Q: What does PBEsol give for Sr3MgC8 in Cm, no. 8?
A: The volume per atom is 17.2 Å³ per atom.

Task: estimate the r2SCAN+D3(BJ) result for Pt3PdSe8 in R-3m, no. 166.
Answer: volume per atom 22.4 Å³ per atom

Q: What does HSE06 give for dittmarite-type KH2NiPO5?
A: The volume per atom is 10.9 Å³ per atom.

Task: estimate the r²SCAN result for BaSrIn2I6 in R3.
Answer: volume per atom 49.8 Å³ per atom

Q: What does r²SCAN give for Cs2KRbTeSe5 in Cm?
A: The volume per atom is 36.7 Å³ per atom.

Q: What does PBEsol give for Y2CuTe in Cmcm?
A: The volume per atom is 24.5 Å³ per atom.

Task: estimate the PBEsol result for V3RhPt4 in Amm2, no. 38.
Answer: volume per atom 13.9 Å³ per atom

Q: What does SevenNet-l3i5 (machine-learned potential) give for Sr2PbS3 in C2/c, no. 15?
A: The volume per atom is 27.7 Å³ per atom.

Q: What does HISS give for YNiAlGa in Cmc21, no. 36?
A: The volume per atom is 17.3 Å³ per atom.

Q: What does r²SCAN give for V3Al in Pm-3n, no. 223?
A: The volume per atom is 13.7 Å³ per atom.

Q: What does PET-OMat-S (machine-learned potential) give for Ca2Mn2VO8 in C2, no. 5?
A: The volume per atom is 12.2 Å³ per atom.

Q: What does PET-OMat-S (machine-learned potential) give for BaCuAg2In in I4mm, no. 107?
A: The volume per atom is 25.1 Å³ per atom.

Task: estimate the SevenNet-l3i5 (machine-learned potential) result for MoCoRhCu in I-4m2.
Answer: volume per atom 12.9 Å³ per atom

Q: What does PET-OMat-S (machine-learned potential) give for WAlO4 in Cmmm, no. 65 (remark: doubtful: it relaxed to a cell whose proportions differ from the given one's by over 8%)?
A: The volume per atom is 10.6 Å³ per atom.
In experiments on WAlO4 (C2/m), the volume is 9.78 Å³/atom (diffraction).

Q: What does PET-MAD-S 1.6 (machine-learned potential) give for Na8Mo2N4S3O in P1?
A: The volume per atom is 19.1 Å³ per atom.

Task: estimate the rVV10 result for Hf3Ti2S2Se8 in C2/m, no. 12.
Answer: volume per atom 24.0 Å³ per atom

Task: estimate the MACE-MPA-0 (machine-learned potential) result for Pt3Ag2 in I4/mmm, no. 139.
Answer: volume per atom 16.4 Å³ per atom

Q: What does r2SCAN+SOC give for AlW4 in I4/m?
A: The volume per atom is 15.6 Å³ per atom.

Task: estimate the HSE06 result for aluminum oxide (Al2O3) in C2/c, no. 15.
Answer: volume per atom 11.6 Å³ per atom
In the lab, Al2O3 (R-3c) shows a volume of 8.49 Å³/atom (diffraction).

Task: estimate the PET-MAD-S 1.6 (machine-learned potential) result for FrNa2LiCu2P2 in C2/m, no. 12.
Answer: volume per atom 24.9 Å³ per atom

Q: What does PBEsol give for Ag4Al3GaTe8 in Cm, no. 8?
A: The volume per atom is 30.2 Å³ per atom.

Task: estimate the r2SCAN+D3(BJ) result for mercuric sulfide (HgS) in Pnma, no. 62.
Answer: volume per atom 24.7 Å³ per atom
Measurements on HgS (F-43m) find a volume of 25.05 Å³/atom (diffraction).

Task: estimate the r²SCAN result for Ru2PtAl3 in Cmmm, no. 65.
Answer: volume per atom 13.5 Å³ per atom

Task: estimate the PBEsol result for NaGeF2Br in P21/m (remark: doubtful: it relaxed to a cell whose proportions differ from the given one's by over 8%).
Answer: volume per atom 18.7 Å³ per atom